Al3O8ScZn2 (space group No. 166) by MACE-MPA-0 (machine-learned potential) → formation energy from the elements -2.80 eV per atom
TiCrN2 (space group P4/mmm), +2.4% biaxial strain in the (110) plane by PBEsol → average volume per atom 9.3 Å³ per atom
Cs2AgScF6 (space group Fm-3m) by PBEsol → D_calc 4.989 g/cm³, mean NN distance 2.291 Å, unit-cell parameter a 8.918 Å, avg. NN distance at the Sc site (6 neighbors) 2.022 Å
lautite (CuAsS) (space group Pnma), +1% biaxial strain in the (010) plane by PBE → density of states within about 0.4 eV of the Fermi energy 0.098 states/eV per atom, total energy per atom referenced to zero strain 1.403 meV/atom, half-trace of the in-plane stress tensor (compression negative) 1.208 GPa
CN3NbW3 (space group No. 8) by MACE-MPA-0 (machine-learned potential) → average volume per atom 10.2 Å³ per atom
BaO6SrTi2 (space group No. 44) by HSE06 → computed direct band gap 3.417 eV; vs expt.: BaO6SrTi2 (alloy, Pm-3m): smallest direct gap 3.96 eV (film, optical transmittance)
Cs2SrV4O12 (space group P4/mmm), -3% uniaxial strain along [001] by GLLB-SC → computed bandgap 4.37 eV
Co4MoTi (space group No. 216) by MACE-MPA-0 (machine-learned potential) → longitudinal sound speed in the polycrystalline material 5.471 km s⁻¹, polycrystalline shear wave velocity 2.677 km s⁻¹, Debye temperature from elastic wave velocities 388.3 K
Cl6PbZr (space group No. 51) by LDA → average volume per atom 25.0 Å³ per atom
O9Pb3Ti2Zr (space group No. 25) by PBE → average volume per atom 14.4 Å³ per atom
C2N3Nb4Ti (space group No. 187) by MACE-MPA-0 (machine-learned potential) → formation energy from the elements -0.72 eV per atom
GaInO6Sc2 (space group No. 146), -3% strain applied along the [0001] axis by HSE06 → computed direct band gap 4.968 eV
Fe2Pd9Pt (space group No. 123) by MACE-MPA-0 (machine-learned potential) → formation energy from the elements -0.08 eV per atom
Al2SSe, free-standing 2D crystal, biaxial in-plane strain ε = -1% by PBE → mean NN distance 2.389 Å, distance between the outermost atomic planes 4.859 Å, shortest Al nearest-neighbour distance 2.344 Å, longest Al–neighbour distance in the first coordination sphere 2.593 Å
Ca2HfO6Sn (space group No. 38) by LAK (remark: doubtful) → hole eff. mass (directional harmonic avg.) 1.652 m_e
Ge2SbScSe5 (space group No. 156) by SCAN → hole eff. mass (directional harmonic avg.) 0.505 m_e
Ga5In2N7 (space group No. 119), biaxial ε∥ = -1.6%, (001) plane by PBEsol → average volume per atom 12.3 Å³ per atom
In4Ni (space group No. 139) by LDA (remark: doubtful: it includes the strain energy of another functional's geometry) → formation energy from the elements 0.02 eV per atom
CdO6Sc2Sn (space group No. 187) by SevenNet-l3i5 (machine-learned potential) → Voigt–Reuss–Hill shear modulus 28.72 GPa, Young's modulus (Voigt–Reuss–Hill average) 80.07 GPa, elastic modulus C11 209.5 GPa, elastic modulus C12 179.1 GPa, elastic modulus C13 93.32 GPa, elastic modulus C33 115.4 GPa
AlBiGaInSb4 (space group No. 39) by HSEsol → computed bandgap 0.00 eV
Co2Te3 (space group R-3) by PBE → D_calc 7.984 g/cm³, mean NN distance 2.568 Å, unit-cell parameter a 6.682 Å, unit-cell parameter c 16.16 Å, avg. NN distance at the Co site (6 neighbors) 2.588 Å
B2 RuSc (space group No. 221), under 4 GPa pressure by PBEsol → average volume per atom 15.5 Å³ per atom; vs expt.: RuSc (Pm-3m) at ambient pressure: volume 16.43 Å³/atom (diffraction)
C6Ta5Ti (space group No. 47) by rev-vdW-DF2 → density of states within about 0.4 eV of the Fermi energy 0.315 states/eV per atom
Fe3O4 (space group No. 227) by PBE (remark: not the ground state) → density of states within about 0.4 eV of the Fermi energy 0.833 states/eV per atom, DOS spin polarization near EF -93.05 %, max. atomic spin moment ms 3.305 μ_B; vs expt.: ordered moment 3.82 μB (single crystal, for Fe, 298 K, A (tetrahedral) site, 1.2% Ti, room temperature uncertain)
LaNi7In6 (space group Ibam) by PBE → max. atomic spin moment ms 0.000 μ_B
S2SeZn3 (space group No. 156) by rSCAN → average volume per atom 20.5 Å³ per atom
V2MnCoSb2 (space group R3m) by PBE+U → average volume per atom 16.5 Å³ per atom
Bi2O6ScTi (space group No. 146) by SevenNet-l3i5 (machine-learned potential) → bulk elastic modulus 54 GPa
Mo3Nb (space group No. 10) by PBEsol → D_calc 10.00 g/cm³, mean NN distance 2.727 Å, unit-cell parameter a 2.749 Å, lattice parameter b 4.460 Å, unit-cell parameter c 5.237 Å, conventional unit-cell parameter β 100.2 °
LuPtSn (space group No. 189), biaxial ε∥ = +2%, (0001) plane by SCAN → density of states within about 0.2 eV of the Fermi energy 0.317 states/eV per atom
GeSi3Ti2V2 (space group No. 25) by PET-MAD-S 1.6 (machine-learned potential) → lowest optical phonon frequency at Γ (imaginary shown as negative) 106.8 cm^-1
GeHfO6Sr2 (space group No. 225) by r2SCAN+rVV10 (remark: without LO-TO splitting) → top zone-centre optical mode 861 cm^-1